DFT results

MS2 run on TiPd2Ag [Fm-3m] (remark: doubtful: it includes the strain energy of another functional's geometry) finished: formation enthalpy = -0.38 eV atom⁻¹
HSE06@PBE run on yttrium orthoniobate (YNbO4) [P21], biaxially strained by -1% in the (001) plane finished: calculated E_g (direct) = 4.938 eV; vs observed: unstrained YNbO4 (monoclinic fergusonite, C2/c): band gap = 4.55 eV (powder, UV-vis diffuse reflectance)
SevenNet-l3i5 (machine-learned potential) run on SnGeTiSiO8 [Imm2] finished: lowest zone-center optical phonon frequency (negative if imaginary) = 114.7 1/cm
EAM (force field) run on β-nickel monoaluminide, +1.6% (110) biaxial strain, out-of-plane dimension fixed (remark: without LO-TO splitting) finished: highest-frequency Γ mode without LO–TO splitting = 315 1/cm
PBE+D3(BJ) run on Zn6SeSTe4 [C222] finished: formation enthalpy = -0.38 eV atom⁻¹
PET-OMat-S (machine-learned potential) run on FePtPdNi [Pmmm] finished: lowest zone-center optical phonon frequency (negative if imaginary) = 114.1 1/cm
PBE run on NbCl2Br2 [Cm], at 3 GPa finished: calculated E_gap = 0.76 eV
GFN1-xTB (tight binding) run on ordered Ga0.2Al0.8As [Imm2], -0.5% uniaxial deformation along [001] finished: strain energy E_s = 0.084 meV atom⁻¹, uniaxial normal stress (compression negative) = -0.240 GPa
BLYP run on TaNb3C2N2 [Pmm2], biaxially strained by +1.5% in the (001) plane finished: near-Fermi-level density of states (DOS, window half-width ≈ 0.2 eV) = 0.602 states/eV per atom, strain energy E_s = 10.10 meV atom⁻¹, average of the two in-plane principal stresses (tension taken as positive) = 8.866 GPa
rigid-ion Morse (force field) run on SnGe2SiO8 [P-1], biaxially strained by +2% in the (001) plane finished: volume = 10.0 Å³/atom
r2SCAN run on Sc2O2Te [I4/mmm] finished: volume = 16.3 Å³/atom
WC run on TiTaC2 [Pmmn], uniaxially strained by +2.4% along [100], zero transverse strain finished: near-Fermi-level density of states (DOS, window half-width ≈ 0.2 eV) = 0.308 states/eV per atom
PBE run on GeSi3C6 [Cm], +2% biaxial strain in the (001) plane finished: volume = 10.2 Å³/atom
PBE run on MnGeS3 [R3] (remark: not the ground state) finished: volume = 17.8 Å³/atom
WC run on ordered ReSe1.5Te0.5 [P3m1] finished: near-Fermi-level density of states (DOS, window half-width ≈ 0.4 eV) = 0.774 states/eV per atom, maximum atom-resolved spin moment = 0.000 μ_B
PW91 run on germanium monophosphide (GeP), free-standing 2D crystal, ε_biax = -1.2% in plane (remark: doubtful) finished: hole effective mass (harmonic mean over directions) = 0.357 mₑ
PET-OMat-S (machine-learned potential) run on Ti5Ge3 [P63/mcm] finished: formation enthalpy = -0.70 eV atom⁻¹; vs observed: formation enthalpy = -558 kJ/mol (give or take 0.052, by the third law with an estimated entropy, at 298 K, by Knudsen effusion mass spectrometry)
PBE+D3(BJ) run on indium gallium zinc oxide (InGaZnO4) [R3m] finished: hole effective mass (harmonic mean over directions) = 1.096 mₑ
MACE-MPA-0 (machine-learned potential) run on zinc blende manganese monoselenide (remark: not the ground state) finished: volume = 26.8 Å³/atom; vs observed: volume = 24.64 Å³/atom (diffraction)
RPBE+D3 run on AgBiCl4, sheet finished: EA = 4.57 eV
PBEsol run on hexagonal close-packed platinum, +4.5% (0001) biaxial strain, out-of-plane dimension fixed finished: near-Fermi-level density of states (DOS, window half-width ≈ 0.2 eV) = 2.381 states/eV per atom, average electron speed at the Fermi level = 2.934 10⁵ m/s, strain energy E_s = 109.0 meV atom⁻¹, average of the two in-plane principal stresses (tension taken as positive) = 21.83 GPa
PBEsol run on beta-dimagnesium diphosphate, biaxially strained by -1.6% in the (001) plane finished: lattice parameter a = 6.344 angstrom, lattice constant b = 8.169 angstrom, unit-cell parameter c = 4.562 angstrom, D_calc = 3.206 g/cc, average distance from each atom to its closest neighbor = 1.625 angstrom, shortest center-to-vertex distance in the P coordination polyhedron = 1.529 angstrom; vs observed: unstrained Mg2P2O7 (monoclinic, P21/c): density = 3.058 g/cm³
PBE run on MnCoB2 [Pmn21], +1.6% uniaxial deformation along [100] finished: volume = 8.1 Å³/atom
PBEsol run on WAsSe4 [I41/a] finished: near-Fermi-level density of states (DOS, window half-width ≈ 0.4 eV) = 0.576 states/eV per atom
PET-OMat-S (machine-learned potential) run on LiRhAl2 [Fm-3m] finished: bulk modulus B_0 = 118 GPa
LDA run on ScZnInO4 [R3m], +3% (0001) biaxial strain, out-of-plane dimension fixed finished: calculated E_gap = 1.60 eV
MACE-MPA-0 (machine-learned potential) run on GaAlNAs [Pmc21] (remark: doubtful: it relaxed to a cell whose proportions differ from the given one's by over 8%) finished: volume = 16.4 Å³/atom
PBE+D3(BJ) run on WMoS2Se2 [Cm], biaxially strained by -1% in the (100) plane finished: volume = 18.2 Å³/atom
PW91 run on Sc4InGaN6 [Pm] (remark: doubtful) finished: hole effective mass (harmonic mean over directions) = 0.590 mₑ
PBE+U run on Na3MgCo2F9 [P4/mmm] finished: maximum atom-resolved spin moment = 2.800 μ_B
r2SCAN run on ScZn2Se3F [P-6m2], at 4 GPa finished: (V − V_0)/V_0 = -3.877 %
PBE run on LaRuFe2O6 [R3] (remark: doubtful) finished: magnetic moment per atom = 0.10 μB/atom